PBEsol gives ErWO4 (Cmmm) a largest local spin magnetic moment μ_spin of 2.651 μB.

HSE06 predicts that Cu2 Mn1 Se4 Si1 (I-42m) (+1.6% (001) biaxial strain, out-of-plane dimension fixed) has a largest local spin magnetic moment μ_spin of 4.598 μB, an E_strained − E_unstrained of 4.923 meV/atom and a mean biaxial stress (tension positive) of 2.133 GPa.

HSE06 predicts that SrPbFeNbO6 (F-43m) (remark: not the ground state) has a largest local spin magnetic moment μ_spin of 4.190 μB.

optPBE-vdW gives As1 F6 Ni1 Rb1 (P3) (lattice fixed to that of RbNiSbF6) a largest local spin magnetic moment μ_spin of 1.661 μB.

rSCAN predicts that Ba1 Br6 Cs1 K1 Mn1 (P3m1) has a largest local spin magnetic moment μ_spin of 4.550 μB.

BLYP gives La2 Na1 O6 Ru1 (C2/m) (remark: not the ground state) a largest local spin magnetic moment μ_spin of 1.839 μB. Measurements on La2 Na1 O6 Ru1 (P21/c) find an ordered moment of 1.87 μB (for Ru, at 4 K, by neutron diffraction, on a powder).

TASK gives Cu1 Gd1 O2 (P63/mmc) (-3% isotropic strain within the (0001) plane) a largest local spin magnetic moment μ_spin of 6.734 μB.

mBEEF predicts that Ag1 Mn1 O2 (C2/m) (-1% isotropic strain within the (100) plane) (remark: not the ground state) has a largest local spin magnetic moment μ_spin of 3.727 μB.

r2SCAN predicts that Br1 Cl5 Cs2 Mn1 (I4mm) has a largest local spin magnetic moment μ_spin of 3.045 μB.

HSEsol gives Os2AlInO8 (P-1) a largest local spin magnetic moment μ_spin of 1.497 μB.

HSE06 predicts that Cl4 Ga1 Mo1 O1 (C2) has a largest local spin magnetic moment μ_spin of 0.509 μB.

PBEsol+SOC predicts that Gd3 K2 Rb1 S6 (C2/m) has a largest local spin magnetic moment μ_spin of 6.735 μB and a largest magnitude of the atomic orbital moment μL of 0.028 μB.

r²SCAN+rVV10 predicts that As1 Fe1 S4 (C2/m) (remark: not the ground state) has a largest local spin magnetic moment μ_spin of 1.167 μB.

HSE06 gives Hg1 Mn3 S1 Te3 (Amm2) (lattice fixed to that of HgZn3STe3) a largest local spin magnetic moment μ_spin of 4.599 μB.

PBEsol+U predicts that monoclinic MnV2O6 has a largest local spin magnetic moment μ_spin of 4.494 μB.

HSE12s gives Cs1 Te2 V1 (C2/c) a largest local spin magnetic moment μ_spin of 2.116 μB.

rev-vdW-DF2+U gives M'-GdTaO4 (-2% isotropic strain within the (001) plane) a largest local spin magnetic moment μ_spin of 6.841 μB.

PBEsol+SOC predicts that Bi1 Cr1 O3 (R3c) has a largest local spin magnetic moment μ_spin of 2.642 μB and a largest magnitude of the atomic orbital moment μL of 0.039 μB. When Bi1 Cr1 O3 (C2/c) is measured, the ordered moment is 2.55 μB (for Cr, by neutron diffraction).

SCAN+rVV10 gives rhombohedral perovskite LaCrO3 (remark: not the ground state) a largest local spin magnetic moment μ_spin of 2.757 μB. Experimentally, LaCrO3 (Pnma) has an ordered moment of 2.45 μB (for Cr, 4.2 K).

BLYP+U predicts that Cl3 Pu1 (P63/m) (+4.5% isotropic strain within the (0001) plane) has a largest local spin magnetic moment μ_spin of 5.122 μB.

r²SCAN+rVV10 gives InGeCrF6 (P3) (-0.75% uniaxial strain along [11-20]) a largest local spin magnetic moment μ_spin of 2.513 μB.

r2SCAN gives lithium niobate-type TiFeO3 a largest local spin magnetic moment μ_spin of 3.563 μB. Measurements on TiFeO3 (ilmenite, R-3) find an ordered moment of 4 μB (for Fe).

AM05+U+SOC predicts that Br2 Fe1 H4 O2 (C2/m) has a largest local spin magnetic moment μ_spin of 3.753 μB and a largest magnitude of the atomic orbital moment μL of 0.099 μB.

PBEsol gives Hf1 O7 Si2 V1 (C2) (1.5 GPa) a largest local spin magnetic moment μ_spin of 2.274 μB.